- Ca2BaTe3 (P-3m1): r²SCAN lowest q = 0 optical phonon frequency ν_opt (minus sign if imaginary) 62.28 cm⁻¹, average κL at 300 K 3.712 W/(m K), κph(300 K) perpendicular to the c axis 3.630 W/(m K), lattice thermal conductivity in the c direction at 300 K 3.875 W/(m K), lattice thermal conductivity (κxx + κyy + κzz)/3 at 300 K with one isotope per element 3.808 W/(m K)
- Li2AcBSe2S2 (Fmm2): PET-OMat-S+D3(BJ) (machine-learned potential) volume 19.2 Å3/atom
- tetragonal La₂Zr₂O₅Te₂ (I4/mmm), P = 6 GPa: HSE ΔV/V -9.098 %
- rhombohedral BaPdZnGa (R3m): r²SCAN volume 24.6 Å3/atom
- rhombohedral Cs₃AuC₄N₄ (R3c): GGA-PBEsol formation energy from the elements -0.15 eV atom⁻¹
- rhombohedral Ag₂Li₂SrP₂ (R3̄m): revPBE0 calculated E_gap 1.65 eV
- tetragonal SrAu₂GaSn (I4̄m2): GGA-PBEsol room-temperature resistivity 20.9 uOhm cm
- cubic Ni₄AlGe₃ (Im3̄m): LDA density of electronic states g(E) within roughly 0.4 eV on either side of the Fermi level 0.400 states/eV per atom, Voigt–Reuss–Hill shear modulus 33.98 GPa, Hill Young's modulus EH 95.61 GPa, formation energy referenced to the Pm3̄m phases of NiAl and NiGe 1.171 meV atom⁻¹, Voigt-Reuss-Hill Poisson ratio ν_VRH 0.407, polycrystalline longitudinal sound velocity 5.105 km s⁻¹
- tetragonal Ba₄BiTe₂Br (I4/mmm): GGA-PBEsol harmonic average of the effective mass of holes over crystal directions 0.267 mₑ, Voigt–Reuss–Hill shear modulus 16.03 GPa, Hill Young's modulus EH 40.46 GPa, elastic modulus C11 73.83 GPa, elastic modulus C12 7.51 GPa
- orthorhombic La₂Pt₄ZnAg₃ (C222), +1% biaxial strain parallel to (100): r2SCAN+SOC volume 20.6 Å3/atom
- tetragonal CuAgSn (P4/nmm): r2SCAN+rVV10 density of electronic states g(E) within roughly 0.2 eV on either side of the Fermi level 0.370 states/eV per atom
- cubic Hf₃SiO₈ (P4̄3m): PET-OMAD-S (machine-learned potential) volume 10.3 Å3/atom
- Mg3Rh4Al (P4/mmm): GGA-PBEsol volume 14.2 Å3/atom
- trigonal TaVSiC₃ (P3m1): PET-OMat-S (machine-learned potential) incompressibility 195 GPa
- tetragonal Ta₈Ge₃C (P422): HSE lowest q = 0 optical phonon frequency ν_opt (minus sign if imaginary) 59.82 cm⁻¹
- rock-salt LiF, +1.6% biaxial strain parallel to (110): PET-OMat-S (machine-learned potential) volume 8.6 Å3/atom; vs measured: unstrained LiF (Fm-3m): volume 8.17 Å³/atom (diffraction)
- tetragonal SrB₂C₂ (I4/mcm): LDA (remark: without LO-TO splitting) highest phonon wavenumber at q = 0 (without LO–TO splitting) 1284 cm⁻¹
- cubic LaNbO₄ (F4̄3m): GGA-PBEsol lowest q = 0 optical phonon frequency ν_opt (minus sign if imaginary) 43.25 cm⁻¹, mean clamped-ion dielectric constant 2.379, polarization-averaged long-wavelength refractive index 1.542, birefringence (ne − no) 0.000; vs measured: LaNbO4 (C2/c): refractive index 2.105 (at 589 nm, middle principal value)
- tetragonal CsInTe₂ (I4̄m2): DD-r2SCANH calculated minimum vertical band gap 1.828 eV
- Ca3LaAl8 (P3m1): GGA-PBEsol incompressibility 62 GPa
- tetragonal CaPd₅Si (P4/mmm): GGA-PBEsol room-temperature resistivity 9.7 uOhm cm
- CeZrPd2Sb2 (C2/m), +3% uniaxial strain along [11-20]: HSE total magnetic moment per atom 0.01 μ_B/atom
- trigonal Al₂GaP₃Ge₃S₃ (P31m): r2SCAN+D3(BJ) formation energy from the elements -0.52 eV atom⁻¹
- Ti3C2As (P63/mmc): vdW-DF3-opt1 density of electronic states g(E) within roughly 0.4 eV on either side of the Fermi level 0.437 states/eV per atom
- tetragonal MgCu₄P₂ (P4₂/mnm): r²SCAN lowest q = 0 optical phonon frequency ν_opt (minus sign if imaginary) 77.77 cm⁻¹
- Fr2Rb6Te3Se (Fmm2): GGA-PBEsol volume 50.3 Å3/atom
- tetragonal MgZrRuCu (P4mm): rSCAN formation energy from the elements -0.25 eV atom⁻¹
- cubic Li₃Sb: r²SCAN volume 17.5 Å3/atom; vs measured: volume 17.75 Å³/atom (diffraction)
- tetragonal FeAu (P4/nmm): AM05 total magnetic moment per atom 1.35 μ_B/atom
- trigonal HfZrTiSe₆ (P312): vdW-DF-cx volume 23.3 Å3/atom
- tetragonal Ti₂MoPd (P4/mmm): GGA-PBEsol lowest q = 0 optical phonon frequency ν_opt (minus sign if imaginary) 130.4 cm⁻¹, ρph(300 K) in the ab plane 19.44 uOhm cm, phonon contribution to the c-axis resistivity at 300 K 26.97 uOhm cm, EPC constant λ 0.435, mean free path of electrons at 300 K 6.909 nm
- orthorhombic NbVPt₈ (Cmmm): PET-OMat-S (machine-learned potential) Voigt–Reuss–Hill shear modulus 77.48 GPa, Hill Young's modulus EH 208.8 GPa, Voigt-Reuss-Hill Poisson ratio ν_VRH 0.348, polycrystalline longitudinal sound velocity 4.270 km s⁻¹, transverse sound velocity vt of the polycrystalline aggregate 2.063 km s⁻¹, Debye temperature from elastic wave velocities 276.6 K